When BP (cubic, F-43m) is measured, the formation enthalpy is -115.5 kJ/mol (298 K). Within DFT (r2SCAN), wurtzite boron phosphide is found to have an energy of formation of -0.5 eV per atom.

Experiment gives GaAs (F-43m) a band gap of 1.43 eV (zincblende). gallium arsenide was studied in HSEsol, where its calculated band gap equals 1.2 eV.

Within PET-OMAD-S (machine-learned potential), hexagonal HfNb₃B₈ in P6/mmm, hexagonal is found to have a bulk modulus of 255 GPa.

As measured, Zn (P63/mmc) has a plasma energy of 10 eV. hexagonal close-packed zinc was studied in DFT (PBEsol), where its density of states within about 0.2 eV of the Fermi level equals 0.175 states/eV per atom, its Drude plasma energy (mean over directions) equals 9.268 eV, its Drude plasma energy (in the basal plane) equals 8.532 eV, its Drude plasma energy (along c) equals 10.59 eV, its resistivity times mean free path, ρλ (mean over directions) equals 9.100 10⁻¹⁶ Ω m² and its resistivity times mean free path, ρλ (in the basal plane) equals 10.37 10⁻¹⁶ Ω m².

As measured, unstrained CdS (cubic, F-43m) has a = 5.832 Å (300 K) and a density of 4.82 g/cm³. hawleyite (cadmium sulphide) ((111) in-plane biaxial strain of -1%) was studied in DFT (PBEsol), where its lattice constant a equals 5.814 Å, its density equals 4.885 g/cm³, its mean distance to the nearest neighbour equals 2.517 Å, its shortest distance from Cd to its first shell of neighbours equals 2.517 Å, its longest distance from Cd to its first shell of neighbours equals 2.520 Å and its strain normal to the (111) plane equals 0.905 %.

Measurements on unstrained ZnO (P63mc) find a volume of 11.90 Å³/atom (293 K, diffraction). Within WC, cubic zinc oxide in F4̄3m, cubic ((001) in-plane biaxial strain of +2%) is found to have a volume of 12 Å³ per atom.

Experiment gives TiSe2 (P-3m1) a volume of 21.80 Å³/atom (diffraction). orthorhombic titanium diselenide in Pbcn, orthorhombic was studied in DFT (r2SCAN), where its volume equals 22 Å³ per atom.

Within DFT (PBE), kotulskite (palladium monotelluride) in P6₃/mmc, hexagonal is found to have a density of states within about 0.2 eV of the Fermi level of 0.506 states/eV per atom and a mean Fermi velocity of 5.747 10⁵ m/s.

B2 osmium monosilicide was studied in DFT (PBE), where its density of states within about 0.4 eV of the Fermi level equals 0.167 states/eV per atom.

As measured, BN (hexagonal (layered), P63/mmc) has a smallest direct gap of 6.42 eV (film, 300 K, photocurrent excitation spectroscopy). Within DFT (PBE), w-boron nitride in P6₃mc, hexagonal (+4.5% [11̄00]/[0001] shear strain) is found to have a calculated smallest direct gap of 8.172 eV.

B1 barium telluride (biaxially strained by +2% in the (110) plane, cell otherwise fixed) was studied in HSE06@PBE, where its calculated smallest direct gap equals 2.611 eV.

In experiments on CdGeP2 (I-42d), the volume is 22.15 Å³/atom (diffraction). Within PET-OMAD-S (machine-learned potential), chalcopyrite cadmium germanium phosphide is found to have a volume of 22 Å³ per atom.

Within PW91, rhombohedral diyttrium carbide in R3̄m, rhombohedral (external pressure of 1.5 GPa) is found to have a density of states within about 0.2 eV of the Fermi level of 0.924 states/eV per atom and a mean Fermi velocity of 2.229 10⁵ m/s.

Experiment gives InP (zincblende, F-43m) at ambient pressure a band gap of 1.34 eV (300 K, direct). Within B3LYP, indium phosphide (external pressure of 2 GPa) is found to have a calculated smallest direct gap of 1.932 eV.

rhombohedral Mg₂Ni₃P in R3̄m, rhombohedral was studied in DFT (PBEsol), where its energy of formation equals -0.5 eV per atom.

RuCoSi2 in P4/mmm was studied in DFT-LDA, where its volume equals 11 Å³ per atom.

Within r²SCAN+rVV10, graphite (carbon) in P6₃/mmc, hexagonal ((0001) in-plane biaxial strain of +0.5%) is found to have an energy relative to the unstrained cell of 1.632 meV/atom and a mean in-plane stress, positive in tension of 6.311 GPa.

Within DFT (r2SCAN), tetragonal Ti₂RhCu in P4mm, tetragonal is found to have a calculated band gap of 0.0 eV.

In the lab, unstrained Ni3CdN (Pm-3m) shows a volume of 11.40 Å³/atom (diffraction). antiperovskite Ni₃CdN ((001) in-plane biaxial strain of +2%) was studied in SevenNet-l3i5 (machine-learned potential), where its volume equals 12 Å³ per atom.

tetragonal InAlP₂ in P4̄m2, tetragonal ((100) in-plane biaxial strain of +1.6%) was studied in GFN1-xTB (tight binding), where its energy relative to the unstrained cell equals 4.575 meV/atom and its mean in-plane stress, positive in tension equals 1.926 GPa.

AlNiBN in P4/nmm was studied in DFT (PBE), where its volume equals 10 Å³ per atom.

rock-salt CaSe in Fm-3m (at 1.5 GPa) was studied in revPBE+D3(BJ), where its hole mass (harmonic mean over directions) equals 0.388 m_e.

half-Heusler titanium cobalt antimonide in F4̄3m, cubic ((001) in-plane biaxial strain of -1.2%) was studied in GW (G0W0@PBE), where its calculated band gap equals 1.4 eV.

β-lithium antimonide (+1.8% [001]/[110] shear strain) was studied in PBEsol+D3(BJ) (remark: doubtful: differences from other cells or methods may come from unequal k-meshes, smearings or other settings), where its mean electron mass equals 0.37 electron masses.

Within PET-OMAD-S (machine-learned potential), cubic ScPd in Pm3̄m, cubic is found to have a bulk modulus of 113 GPa.

When NaNCO (R3m) is measured, the volume is 13.93 Å³/atom (diffraction). Within SCAN, rhombohedral NaNCO in R3m, rhombohedral is found to have a volume of 14 Å³ per atom.

In the lab, AlN (P63mc) shows a band gap of 5.9 eV (wurtzite, 300 K). Within LAK, aluminum nitride is found to have a calculated band gap of 5.4 eV.

Experimentally, unstrained Pd (Fm-3m) has a volume of 14.71 Å³/atom (diffraction). Within GFN1-xTB (tight binding), palladium ((001) in-plane biaxial strain of -2%) is found to have a volume of 16 Å³ per atom.

alpha-titanium (biaxially strained by +3% in the (0001) plane, cell otherwise fixed) was studied in MEAM (force field), where its energy relative to the unstrained cell equals 23.81 meV/atom and its mean in-plane stress, positive in tension equals 6.821 GPa.

Within DFT (PBE), zinc blende cadmium selenide in F4̄3m, cubic is found to have an energy relative to the wurtzite structure of -1.10 meV/atom.

Measurements on unstrained Cs2AgSbCl6 (Fm-3m) find a = 10.664 Å (213 K, diffraction). Within DFT (r2SCAN), cesium silver antimony chloride double perovskite ((111) in-plane biaxial strain of +1.2%) is found to have a lattice constant a of 10.74 Å, a density of 3.803 g/cm³, a mean distance to the nearest neighbour of 2.883 Å, a shortest distance from Ag to its first shell of neighbours of 2.712 Å, a longest distance from Ag to its first shell of neighbours of 2.712 Å and a strain normal to the (111) plane of -1.276 %.

Within r²SCAN+rVV10, HgF2 in Fm-3m is found to have a shear modulus (Hill average) of 20.90 GPa, a Young's modulus (Hill average) of 59.01 GPa, an elastic constant C11 of 162.0 GPa, an elastic constant C12 of 85.52 GPa and an elastic constant C44 of 13.62 GPa.